First-principles data

Compound & Symmetry & Method & Remark & Result & measured \\
\hline
FePS3 & C2/m & PBE0 & - & computed band gap E_g 3.5 eV & - \\
delafossite PdCrO2 & - & HSE06, Reuss's bound, as under hydrostatic pressure & - & B_0 181 GPa & - \\
rock-salt RbCl & Fm-3m & r2SCAN+D3 & - & a 6.562 Å & a = 6.581 Å (NaCl structure, 300 K) \\
ZrW2O8 & P213 & revTPSS & - & heat of formation -2.4 eV per atom & - \\
AuI & P42/ncm & HSE06+D3 & - & computed band gap E_g 2.3 eV & - \\
Ba2TiGe2O8 & Cmm2 & DFT-r2SCAN & - & heat of formation -2.7 eV per atom & - \\
Ca5(PO4)3F & P63/m & r2SCAN, at 300 K with vibrations & - & average volume per atom 13 A^3/atom & volume 12.50 Å³/atom (diffraction) \\
Na7Co2O6 & C2/c & r2SCAN+rVV10 & in its own antiferromagnetic order & magnetic moment 0.0 μB per atom & - \\
Ba5(BO3)3F & Pnma & DFT-PBE & - & heat of formation -2.9 eV per atom & - \\
yttrium iron garnet (Y3Fe5O12) & - & HSEsol & - & Debye temperature 576 K & Debye temperature 560 K (from elastic constants) \\
rock-salt LaN & Fm-3m & rev-vdW-DF2 & - & heat of formation -1.5 eV per atom & formation enthalpy -71 kcal/mol, or -1.54 eV/atom (298 K) \\
half-Heusler MnNiSb & F-43m & vdW-DF-cx & - & heat of formation -0.2 eV per atom & - \\
Ba(IO3)2·H2O & C2/c & revTPSS & - & a 13.259 Å; unit cell dimension b 8.059 Å; lattice parameter c 9.113 Å; beta 131.85 ° & b = 7.981 Å (single crystal, 295 K, single-crystal X-ray diffraction, on the paper's own axes) \\
CeRhAs & Pnma & vdW-DF-cx & - & G_iso 34.7 GPa; Young's modulus of a randomly oriented polycrystal 93.2 GPa; Poisson's ratio of a randomly oriented polycrystal 0.344; elastic stiffness c11 75.3 GPa; elastic stiffness c12 75.2 GPa; elastic stiffness c13 96.9 GPa & - \\
huntite-type GdFe3(BO3)4 & - & BEEF-vdW & - & average volume per atom 10 A^3/atom & volume 9.87 Å³/atom (297 K, diffraction) \\
bowieite (Rh2S3) & - & PET-OMat (a learned potential that was trained on PBE), at its own relaxed structure and not DFT's & - & average volume per atom 16 A^3/atom & volume 15.54 Å³/atom (diffraction) \\